{"formula": "Sr₂OBr₂", "sg": "Cmmm", "xc": "GGA-PBE", "formation enthalpy [eV per atom]": -2.29}
{"formula": "FeRuBi₂O₆", "sg": "R3", "xc": "LDA (VWN)", "average DOS within approximately ±0.2 eV of the Fermi level [states/eV per atom]": 0.724, "degree of spin polarisation around E_F [%]": 25.45, "largest local magnetic moment (spin contribution) [μ_B]": 3.527}
{"formula": "SnSi11", "sg": "Cm", "xc": "GGA-PBEsol", "mean atomic volume [Å³/atom]": 21.0}
{"formula": "SnAu₂Se₃", "sg": "Imm2", "xc": "GGA-PBEsol", "formation enthalpy [eV per atom]": -0.07}
{"formula": "indium nitride", "sg": "F-43m", "case": "-1.6% equibiaxial strain in (001)", "xc": "PET-MAD-S 1.6 (machine-learned potential)", "lowest optical phonon frequency at Γ (imaginary shown as negative) [cm-1]": 459.4}
{"formula": "Ge₂SiN₄", "sg": "Cc", "case": "ε_[010] = -2%, uniaxial", "xc": "r²SCAN", "mean atomic volume [Å³/atom]": 10.6}
{"formula": "WNbTe₄", "sg": "P-6m2", "case": "+1% equibiaxial strain in (0001)", "xc": "rev-vdW-DF2", "mean atomic volume [Å³/atom]": 26.3}
{"formula": "Mn₂Bi₂Rb₂O₇", "sg": "P-3m1", "xc": "r²SCAN", "largest local magnetic moment (spin contribution) [μ_B]": 3.730}
{"formula": "GePtS₂Se₂", "sg": "P3m1", "case": "-1.5% equibiaxial strain in (0001)", "xc": "PBE+D3(BJ)", "out-of-plane strain ε_⊥ for the (0001) orientation [%]": 2.253}
{"formula": "SiZr₂TiO₈", "sg": "P-4m2", "xc": "GGA-PBE", "formation enthalpy [eV per atom]": -2.82}
{"formula": "VHfO₄", "sg": "P2₁", "case": "+3% equibiaxial strain in (010)", "xc": "r²SCAN", "magnetic moment [μ_B/atom]": 0.17}
{"formula": "Ruddlesden–Popper Nb₂SrLi₂O₇", "sg": "Cmcm", "case": "ε_[010] = -1%, uniaxial", "xc": "GGA-PBEsol", "average electron effective mass [m0]": 0.45}
{"formula": "beta-GaS", "sg": "P63/mmc", "case": "-1.5% biaxial strain in the (0001) plane", "xc": "PBE+D3(BJ)", "mean atomic volume [Å³/atom]": 21.1, "observed": "unstrained GaS (P63/mmc): volume 21.57 Å³/atom (diffraction)"}
{"formula": "K₂O₆BrCl", "sg": "R3m", "case": "ε = +3.6% along [1-100], all other strain components zero", "xc": "GGA-PBEsol", "mean NN distance [angstrom]": 1.840, "shortest Cl nearest-neighbour distance [angstrom]": 1.506, "first-shell Cl bond distance (max.) [angstrom]": 1.508}
{"formula": "In₈Te₂Se₅S", "case": "two-dimensional (2D) nanosheet", "xc": "PBE+D3(BJ)", "E_vac − E_CBM [eV]": 4.23}
{"formula": "cubic tin telluride", "case": "+1% equibiaxial strain in (110)", "xc": "GGA-PBEsol", "energy difference ΔE with respect to the unstrained lattice [meV per atom]": 1.562, "average in-plane normal stress (+ tensile, − compressive) [GPa]": 0.905}
{"formula": "AlSbP₂F₂", "sg": "P2/m", "xc": "GGA-PBEsol", "crystal density [g/cm³]": 3.678, "mean NN distance [angstrom]": 2.050, "unit-cell parameter a [angstrom]": 5.018, "cell length b [angstrom]": 4.116, "c lattice constant [angstrom]": 5.614, "lattice angle β of the conventional cell [deg]": 104.5}
{"formula": "GaAlN2", "sg": "P3m1", "xc": "LDA", "theoretical VBM–CBM gap [eV]": 3.01}
{"formula": "MnGeO₂", "sg": "C2/m", "xc": "rev-vdW-DF2", "formation enthalpy [eV per atom]": -1.18}
{"formula": "WSeTe", "case": "two-dimensional (2D) nanosheet, isotropic in-plane strain of +1.2%", "xc": "GGA-PBEsol", "remark": "doubtful", "E_vac − E_VBM [eV]": 5.37}
{"formula": "titanium orthosilicate", "sg": "P2", "xc": "optB88-vdW", "mean atomic volume [Å³/atom]": 15.3}
{"formula": "Cd2Zn3S3Se2", "sg": "R3m", "case": "+1.5% uniaxial strain along [0001]", "xc": "r²SCAN", "mean atomic volume [Å³/atom]": 23.3}
{"formula": "SnGe₃Si₂N₈", "sg": "Pm", "case": "+3% equibiaxial strain in (001)", "xc": "GGA-PBEsol", "mean atomic volume [Å³/atom]": 12.7}
{"formula": "ScTaO4", "sg": "Pnc2", "xc": "r²SCAN", "hole eff. mass (directional harmonic avg.) [m0]": 2.716, "Voigt–Reuss–Hill shear modulus [GPa]": 79.34, "E_Hill [GPa]": 208.5}
{"formula": "PtGeSeTe", "sg": "P4/mmm", "xc": "GGA-PBEsol", "average DOS within approximately ±0.2 eV of the Fermi level [states/eV per atom]": 0.370, "mean Fermi speed [10⁵ m/s]": 10.00, "Voigt–Reuss–Hill shear modulus [GPa]": 43.55, "E_Hill [GPa]": 113.5, "elastic constant C11 [GPa]": 159.2, "elastic constant C12 [GPa]": 114.8}
{"formula": "AlCu₂ScO₄", "sg": "C2/m", "case": "+0.5% equibiaxial strain in (001)", "xc": "GGA-PBEsol", "energy difference ΔE with respect to the unstrained lattice [meV per atom]": 0.473, "average in-plane normal stress (+ tensile, − compressive) [GPa]": 1.592}
{"formula": "VSi", "sg": "F-43m", "xc": "GGA-PBE", "remark": "doubtful", "magnetic moment [μ_B/atom]": 0.29}
{"formula": "GaIn₂AlO₆", "sg": "R3", "xc": "MACE-MPA-0+D3(BJ) (machine-learned potential)", "formation enthalpy [eV per atom]": -2.17}
{"formula": "Al₈P₃As₅", "sg": "Pm", "xc": "GGA-PBEsol", "bulk modulus B_0 [GPa]": 78}
{"formula": "Ni₃GeSi₂", "sg": "Pmm2", "xc": "GGA-PBEsol", "theoretical VBM–CBM gap [eV]": 0.00}
{"formula": "ReMo₃S₅Se₃", "sg": "Cm", "case": "+2.4% biaxial strain parallel to (100), zero out-of-plane strain", "xc": "PBE+D3(BJ)", "remark": "doubtful", "average DOS within approximately ±0.4 eV of the Fermi level [states/eV per atom]": 0.275}
{"formula": "bcc gold", "xc": "GGA-PBE", "remark": "doubtful", "mean atomic volume [Å³/atom]": 18.0, "observed": "Au (Fm-3m): volume 16.88 Å³/atom (293 K, diffraction)"}